First-principles data

orthorhombic sodium iodate (NaIO$_{3}$) (space group Pnma) by r2SCAN+rVV10 → cell volume per atom 14 Å^3/atom; vs experiment: volume = 14.94 Å³/atom (diffraction)
monoclinic barium sulphite (BaSO$_{3}$) (space group P2$_{1}$/m) by HSE06 → theoretical smallest direct gap 5.86 eV
tetragonal Rb$_{2}$KScF$_{6}$ (space group I4/m) by r²SCAN → net magnetization 0.0 μ_B/atom
monoclinic PbBiO$_{2}$F (space group Pm) by r²SCAN → cell volume per atom 18 Å^3/atom
monoclinic EuH$_{2}$B$_{2}$O$_{3}$ (space group P2$_{1}$) by r²SCAN → cell volume per atom 9 Å^3/atom
MnCrS2 (space group Pnnm) by r²SCAN → ρ$_{calc}$ 4.22 g/cm3, signed distance to the hull of all other phases (positive above) 58 meV atom⁻¹, E$_{coh}$ 4.12 eV/atom
hexagonal Y$_{4}$Cu$_{5}$Ge$_{3}$ (space group P$\bar{6}$m2) by r²SCAN → cell volume per atom 19 Å^3/atom
orthorhombic lutetium oxide hydroxide (LuO(OH)) (space group Pnma) by r2SCANh → theoretical smallest direct gap 5.73 eV, ρ$_{calc}$ 8.51 g/cm3, signed distance to the hull of all other phases (positive above) 21 meV atom⁻¹
monoclinic NaB$_{2}$F$_{7}$ (space group Pc) by r²SCAN → ρ$_{calc}$ 2.12 g/cm3, E$_{coh}$ 5.06 eV/atom
monoclinic FeS$_{2}$O$_{6}$F$_{2}$ (space group C2) by r2SCAN+U → ρ$_{calc}$ 2.95 g/cm3, signed distance to the hull of all other phases (positive above) 33 meV atom⁻¹
trigonal hafnium(IV) selenite (Hf(SeO$_{3}$)$_{2}$) (space group P$\bar{3}$) by HSE06 → theoretical smallest direct gap 5.77 eV
MgFeO2 (space group C2/c) by r2SCAN+U → maximum on-site magnetic moment 3.40 μB, saturation magnetic polarisation J$_{s}$ 0.00 T, energy of the lowest non-ferromagnetic order relative to the ferromagnetic state -24.6 meV per magnetic atom